Calculated properties

When theta-TaN (-1.2% biaxial strain in the (0001) plane) is calculated with DFT-PBE, the volume is 10.7 Å³/atom. In experiments on unstrained TaN (P-6m2), the volume is 10.78 Å³/atom (diffraction).

When RbCuScN2 [P-4m2] (+2% uniaxial strain along [100]) is calculated with DFT-PBEsol, the volume is 18.3 Å³/atom.

We ran MACE-MPA-0 (machine-learned potential) on antifluorite K2Se [Fm-3m] and found that its volume is 38.6 Å³/atom. Experiment gives it a volume of 37.69 Å³/atom (diffraction).

When RhCuAl2 [P4/mmm] is calculated with DFT-PBE, the volume is 13.5 Å³/atom.

We ran PET-OMAD-S (machine-learned potential) on ScInGaAlO6 [R3] (-1.5% biaxial strain in the (0001) plane) and found that its volume is 10.2 Å³/atom.

We ran AM05 on BaAl2PbO6 [P4/mmm] (at 1.5 GPa) and found that its volume is 11.2 Å³/atom.

When HfMn6Sn6 [P6/mmm] (-0.75% biaxial strain in the (0001) plane) is calculated with PET-OMat-S (machine-learned potential), the volume is 17.3 Å³/atom.

We ran DFT-PBEsol on Ge2Sb2Se2Te3 [Cm] and found that its volume is 27.9 Å³/atom.